* HfZrTiN3 in C2, no. 5: DFT-HSE06 calculated bandgap 0.00 eV
* MgCd5S6 in R3: DFT-HSE06 calculated bandgap 2.54 eV
* BaHg2 in Imma, no. 74: DFT-HSE06 calculated bandgap 0.00 eV
* CsRbO2 in Imm2, no. 44: DFT-r2SCAN calculated bandgap 2.17 eV
* Li2AlIrO4 in P2/m, no. 10, +1% biaxial strain in the (100) plane: r2SCAN+SOC calculated bandgap 1.90 eV
* BaBiPO6 in P312, no. 149: DFT-HSE06 calculated bandgap 2.94 eV
* Ta3Pt4 in I4/mmm: HISS calculated bandgap 0.00 eV
* In4PN2Sb in P-4m2, no. 115: MS-B86bl calculated bandgap 0.00 eV
* ScAl3N4 in Amm2, no. 38, at 20 GPa: vdW-DF-cx calculated bandgap 2.73 eV
* ScAsS3 in R3c, no. 161: DFT-HSE06 calculated bandgap 2.59 eV
* GaAlN2 in P-4m2, no. 115, +0.8% biaxial strain in the (001) plane: GW (G0W0 from r2SCAN) (remark: doubtful: the differences between the cells may be largely numerical noise or rounding) calculated bandgap 4.30 eV
* AgHg2GaSe4 in I-42m, no. 121: ωB97X calculated bandgap 4.43 eV
* LiCd2InS4 in I-42m, no. 121: DFT-HSE06 calculated bandgap 2.71 eV
* Cd4MgBeS2Se4 in Cm, no. 8: DFT-HSE06 calculated bandgap 1.97 eV
* SrClBr in R-3m, no. 166: r2SCAN+D3(BJ) calculated bandgap 5.30 eV
* Al4NP2Bi in P-4m2, no. 115: DFT-HSE06 calculated bandgap 0.00 eV
* Rb2Zn2OSe2 in C2/m: PBEsol+U calculated bandgap 1.92 eV
* Al4P2AsSb in Amm2, no. 38: DFT-r2SCAN calculated bandgap 0.74 eV
* Ag2CdGeCl6 in R3, no. 146, on the lattice of Ag2PbGeCl6: DFT-HSE06 calculated bandgap 3.69 eV
* NaAgBr2 in R-3m, no. 166: DFT-r2SCAN calculated bandgap 2.81 eV
* SnGe2Si5 in P-42m, +2% uniaxial strain along [001]: DFT-r2SCAN calculated bandgap 0.40 eV
* ZrRuPtZn in Pmmm, no. 47: DFT-r2SCAN calculated bandgap 0.00 eV
* CdAt2 in R-3m, at 1.5 GPa: HSE06+D3 calculated bandgap 2.09 eV
* NiRhF6 in R-3, no. 148: WC calculated bandgap 0.00 eV
* Ir2In2B in Immm, no. 71: rVV10 calculated bandgap 0.00 eV
* Mg5SSe4 in I4/mmm, no. 139, +1.5% biaxial strain in the (001) plane, other dimensions held: evGW@r2SCAN calculated bandgap 3.42 eV
* hcp Fe in P6_3/mmc, no. 194, +0.75% biaxial strain in the (11-20) plane: DFT-HSE06 calculated bandgap 0.00 eV [experiment: unstrained Fe (phase not stated): band gap 0 eV (a metal, no gap)]
* Sr2SeS in P4/mmm, no. 123: HSEsol calculated bandgap 3.14 eV
* TaWC in Cm, no. 8: HISS calculated bandgap 0.00 eV
* AlBPSb in P3m1, no. 156, +1% biaxial strain in the (0001) plane: TASK calculated bandgap 1.21 eV
* GaAs in Cmc21: MN15-L calculated bandgap 1.46 eV [experiment: GaAs (cubic, F-43m): band gap 1.42 eV (direct)]
* CuBS2 in P2_1, no. 4: SCAN0 calculated bandgap 2.66 eV [experiment: CuBS2 (I-42d): band gap 3.61 eV (powder, UV-Vis diffuse reflectance)]